Computed values

[HSE06@PBE] AlB5N6 (P3m1, no. 156), uniaxial strain ε = -1% along [1-100]: calculated energy gap = 4.6 eV
[WC] BaGeF6 (barium fluorogermanate) (R-3m, no. 166), under biaxial strain of +1.6% in the (0001) plane: volume = 14 Å³ per atom; vs observed: unstrained BaGeF6 (R-3m): volume = 13.63 Å³/atom (diffraction)
[DFT-PBE] Hg3S2Se (P-3m1, no. 164): near-Fermi-level density of states (DOS, window half-width ≈ 0.2 eV) = 0.404 states/eV per atom
[DFT-PBE] RuNiCoAl2 (I4mm): formation energy per atom = -0.2 eV per atom